{"compound": "rock-salt PbTe", "experiment": "formation enthalpy -70.91 kJ/mol (altaite, 298 K)", "method": "revPBE", "energy of formation [eV/atom]": -0.42}
{"compound": "La4Cu6MnS10", "space_group": "P-1", "method": "vdW-DF2", "net moment [μB/atom]": 0.24}
{"compound": "α-Sm", "space_group": "R-3m", "experiment": "volume 33.12 Å³/atom (diffraction)", "method": "BLYP", "volume [Å³/atom]": 35.4}
{"compound": "HgTe", "space_group": "F-43m, No. 216", "experiment": "bulk modulus 42.3 GPa (zincblende)", "method": "PBEsol, Reuss's bound at 300 K, on the crystal relaxed again in that", "bulk modulus [GPa]": 41}
{"compound": "AgPd(IO3)3", "space_group": "P-1", "method": "PBE+D3", "lattice constant a [Å]": 6.953, "lattice constant b [Å]": 8.302, "lattice constant c [Å]": 8.793, "cell angle α [degrees]": 63.23, "cell angle β [degrees]": 74.21, "cell angle γ [degrees]": 81.67}
{"compound": "cubic SrF2", "space_group": "Fm-3m, No. 225", "experiment": "zone-centre LO phonon 382 cm⁻¹ (fluorite, 298 K)", "method": "PBE+D3", "highest phonon at Γ with LO-TO splitting [cm⁻¹]": 375, "LO phonon at Γ [cm⁻¹]": 375}
{"compound": "Ta2K3AsSe11", "space_group": "Cc, No. 9", "experiment": "volume 27.78 Å³/atom (diffraction)", "method": "revPBE", "volume [Å³/atom]": 33.3}
{"compound": "SrMgSnSe4", "space_group": "Fdd2", "experiment": "volume 28.47 Å³/atom (293 K, diffraction)", "method": "PBE", "volume [Å³/atom]": 29.8}
{"compound": "spinel Cr2CdSe4", "experiment": "refractive index 3.02 (spinel, 298 K)", "method": "PBE+D3", "remark": "D3 may have made this false; of the electrons alone, at long wavelengths", "refractive index": 3.55, "birefringence": 0.000}
{"compound": "scheelite-type MoBaO4", "space_group": "I41/a, No. 88", "experiment": "optical gap 4.47 eV (scheelite, powder, ball-milled 30 min at 850 rpm, crystallite size 27 nm, UV-Vis absorption)", "method": "HSE06", "calculated least direct gap [eV]": 5.73}
{"compound": "layered CoLiO2", "method": "vdW-DF2", "elastic constant C33 [GPa]": 209, "elastic constant C44 [GPa]": 45.3, "elastic constant C66 [GPa]": 117}
{"compound": "MnP-type CoP", "method": "vdW-DF-cx", "isotropic shear modulus [GPa]": 117, "isotropic Young's modulus [GPa]": 296, "isotropic Poisson's ratio": 0.265, "elastic constant C11 [GPa]": 373, "elastic constant C12 [GPa]": 152, "elastic constant C13 [GPa]": 126}
{"compound": "α-Sn", "space_group": "Fd-3m", "experiment": "zone-centre TO phonon 5.973 THz (α (diamond)), zone-centre LO phonon 197 cm⁻¹ (α-Sn, diamond structure, degenerate with TO)", "method": "MS2", "TO phonon at Γ [cm⁻¹]": 176, "LO phonon at Γ [cm⁻¹]": 176}
{"compound": "wurtzite CdS", "system": "geometry: r2SCAN-rVV10", "experiment": "electronic permittivity 5.26", "method": "r2SCAN+rVV10 with independent particles and r2SCAN+rVV10's gap", "electronic permittivity": 5.67}
{"compound": "CoNb2O6", "space_group": "Pbcn", "method": "HSE06+D3", "remark": "D3 may have made this false", "spin moment of Co [μB]": 2.62}
{"compound": "SrN2O6", "space_group": "Pa-3, No. 205", "experiment": "volume 13.23 Å³/atom (diffraction)", "method": "HSEsol", "volume [Å³/atom]": 12.8}
{"compound": "Mn2BaAs2", "space_group": "I4/mmm, No. 139", "experiment": "a = 4.163, c = 13.448 Å (ThCr2Si2-type tetragonal, powder X-ray diffraction)", "method": "LDA", "lattice constant a [Å]": 3.790, "lattice constant c [Å]": 13.073}
{"compound": "CsCl-type LaAg", "space_group": "Pm-3m", "experiment": "bulk modulus 48.9 GPa (270 K, from measured elastic constants)", "method": "RPBE", "bulk modulus [GPa]": 45}
{"compound": "C15 Co2Zr", "method": "r2SCAN", "net moment [μB/atom]": 0.68}
{"compound": "L12 Pd3Fe", "experiment": "ordered moment 3.1 μB (ordered, for Fe), ordered moment 0.51 μB (powder, for Pd, 300 K, neutron diffraction with magnetization)", "method": "PBE+D3", "spin moment of Fe [μB]": 3.31, "spin moment of Pd [μB]": 0.35}
{"compound": "Cr5Ge3", "space_group": "I4/mcm, No. 140", "method": "RPBE", "remark": "in its own antiferromagnetic order", "net moment [μB/atom]": 0.00}
{"compound": "pyrophanite (MnTiO3)", "space_group": "R-3", "experiment": "a = 5.155, c = 14.18 Å (pyrophanite, ilmenite type, 298 K, X-ray diffraction)", "method": "PBE", "lattice constant a [Å]": 5.137, "lattice constant c [Å]": 14.325}
{"compound": "wurtzite ZnO", "space_group": "P63mc", "experiment": "highest zone-centre phonon 551.7 cm⁻¹ (single crystal, 10 K, inelastic neutron scattering)", "method": "r2SCAN", "remark": "without LO-TO splitting", "top optical phonon [cm-1]": 543}
{"compound": "rock-salt HfC", "space_group": "Fm-3m, No. 225", "method": "revTPSS", "volume [Å³/atom]": 12.4}
{"compound": "rock-salt CaS", "space_group": "Fm-3m, No. 225", "method": "LDA", "electronic permittivity": 5.40}
{"compound": "monoclinic GaTe", "space_group": "C2/m", "experiment": "volume 29.94 Å³/atom (diffraction)", "method": "r2SCANh", "volume [Å³/atom]": 32.1}
{"compound": "Na3Li(SO4)2·6H2O", "space_group": "R3c, No. 161", "method": "optB86b-vdW", "isotropic shear modulus [GPa]": 16.3, "isotropic Young's modulus [GPa]": 42.1, "isotropic Poisson's ratio": 0.288, "elastic constant C11 [GPa]": 56.7, "elastic constant C12 [GPa]": 21.8, "elastic constant C13 [GPa]": 20.9}
{"compound": "CdCl2-type MnCl2", "method": "r2SCANh", "volume [Å³/atom]": 24.0}
{"compound": "FeDyO3 orthoferrite", "experiment": "volume 11.31 Å³/atom (293 K, diffraction)", "method": "r2SCANh", "volume [Å³/atom]": 11.1}
{"compound": "Ba2B6O9(OH)4", "space_group": "P21", "method": "vdW-DF-cx", "calculated band gap [eV]": 5.60}
{"compound": "tetragonal AuCsBr3 perovskite", "space_group": "I4/mmm, No. 139", "method": "MS2", "energy of formation [eV/atom]": -0.92}
{"compound": "ZnCs2Ge3Se8", "space_group": "P212121, No. 19", "experiment": "volume 30.14 Å³/atom (293 K, diffraction)", "method": "PBE+D3", "volume [Å³/atom]": 29.7}